Computed values

crystal  symmetry  lab value  theory  atomic volume [Å^3/atom]
SrCuMnGe2  I-4m2, tetragonal  -  DFT (PBEsol)  18
La2AuCu  Pmn2_1, orthorhombic  -  r2SCAN+rVV10  26
Pt3Al  P4/mbm, tetragonal  -  TM  15
Ag2CuTaTe4  P-42m, tetragonal  -  vdW-DF-cx  29
Ga2SbP  Pmc2_1, orthorhombic  -  PET-OMat-S (machine-learned potential)  25
Ti5Ru  P4/mmm, tetragonal  -  DFT (r2SCAN)  16
Y4Ag2InGa  R-3m, rhombohedral  -  DFT (r2SCAN)  24
Hf2N2O  P2_1/m, monoclinic  -  SevenNet-l3i5 (machine-learned potential)  13
dibarium germanate  P2_1/m, monoclinic  -  DFT (LDA)  17
In3Se  R-3m, rhombohedral  -  hybrid DFT (HSE06)  27
delafossite copper(I) aluminate  R-3m, rhombohedral  volume 10.04 Å³/atom (diffraction)  rigid-ion Morse (force field)  10
Mg2Ag3In  P-3m1, trigonal  -  r2SCAN+D3(BJ)-ATM  18
NbNi2Si2  I4/mmm, tetragonal  -  PET-OMat-S (machine-learned potential)  13
cadmium tin diphosphide chalcopyrite  -  -  DFT (r2SCAN)  26
Cu2SnTe3  Imm2  -  WC  29
LuWO4  P2/c, monoclinic  -  PET-OMat-S (machine-learned potential)  12
SrCaSiGeN2  Pm, monoclinic  -  PET-OMat-S (machine-learned potential)  17
La3Ni2N3P2  I4/mmm, tetragonal  -  DFT (r2SCAN)  15
Nb4Pd8TlInGa2  Fmmm, orthorhombic  -  DFT (PBEsol)  16
TaW5Au2  P-4m2  -  PET-OMAD-S (machine-learned potential)  16
Fr2NiHF3  Fmm2  -  DFT (r2SCAN)  25
Sr2PAt  R-3m, rhombohedral  -  DFT (PBEsol)  35
V7W6  R-3m, rhombohedral  -  DFT (PBEsol)  14
PtAu  P4/nmm, tetragonal  -  DFT (PBEsol)  16